DFT results

| compound | symmetry | case | theory | remark | result | lab value |
|---|---|---|---|---|---|---|
| rhombohedral Hg5Mg2Te7 | R3m | - | DFT-PBEsol | - | lowest optical-branch frequency at the BZ center (negative for an imaginary mode) 13.18 cm-1; orientation-averaged phonon thermal conductivity at 300 K 1.439 W/(m K); phonon thermal conductivity κ_ph in the plane normal to c at 300 K 1.597 W/(m K); c-axis lattice thermal conductivity at 300 K 1.122 W/(m K); mean κ_lat of the monoisotopic crystal at T = 300 K 1.448 W/(m K) | - |
| rhombohedral Pb4GeSe3Te2 | R3m | constrained to the Pb4SnSe3Te2 lattice | DD-r2SCANH | doubtful: the cells may differ in a second way, such as a distortion that only some of them made, so their differences needn't come from the stated change | computed band-gap energy 1.0 eV | - |
| tetragonal InSr2BaO | P4/mmm | - | SevenNet-0 (machine-learned potential) | - | bulk modulus B 46 GPa | - |
| V5Ni | Cmmm | at 6 GPa | DFT-r2SCAN | - | lattice parameter a 2.970 angstrom; lattice parameter b 12.05 angstrom; lattice constant c 4.141 angstrom; ρ 7.020 g/cm^3; avg. NN distance r_NN 2.483 angstrom; minimum first-shell distance around Ni 2.483 angstrom | - |
| tetragonal PdPtSi4 | P4/mmm | under 10 GPa | DFT-r2SCAN | - | volume change -5.777 % | - |
| tetragonal ZnCo3 | P4/mmm | - | DFT-PBEsol | without LO-TO splitting | highest-frequency Γ mode without LO–TO splitting 278 cm-1 | - |
| orthorhombic VNbB4 | Pmma | 2/2 superlattice | LDA (VWN) | - | near-Fermi-level density of states (DOS, window half-width ≈ 0.4 eV) 0.439 states/eV per atom | - |
| monoclinic PbGe2Te3 | Cm | +1% biaxial strain parallel to (001) | DFT (LDA) | - | cell volume per atom 28 Å3/atom | - |
| orthorhombic CuFrO2 | Cmcm | - | PBEsol+U | - | bulk modulus B 33 GPa | - |
| gamma′-GaSe | - | - | rVV10 | doubtful | c-axis lattice thermal conductivity at 300 K 1.992 W/(m K) | GaSe (P-6m2): thermal conductivity = 2 W/(m K) (single crystal, along c, 300 K, read from curves of Guseinov & Rasulov 1966) |
| Ca2LuS3 | P-3m1 | - | DFT-PBEsol | - | lowest optical-branch frequency at the BZ center (negative for an imaginary mode) 105.2 cm-1 | - |
| tetragonal Ru2TaV3 | P4/mmm | - | DFT (LDA) | - | cell volume per atom 14 Å3/atom | - |
| FeCo3Pt2 | P2/m | - | HISS | doubtful: it relaxed to a cell whose proportions differ from the given one's by over 8% | magnetization M 1.9 Bohr magnetons per atom | - |
| trigonal AlIn2N3 | P-3m1 | under 6 GPa | DFT-PBEsol | - | computed lowest direct bandgap 1.395 eV | - |
| SrCaTi2O6 | R3 | - | r2SCAN+D3(BJ)-ATM | - | relative permittivity ε_r (electronic contribution, averaged over directions) 4.351; direction-averaged n(0) 2.086; optical anisotropy Δn (n_e − n_o) -0.216 | - |
| SrPb5Te6 | C2/m | on the lattice of SrSn5Te6 | DFT-HSE06 | - | avg. NN distance r_NN 3.199 angstrom; average Pb-site bond length (6 nearest neighbors) 3.209 angstrom | - |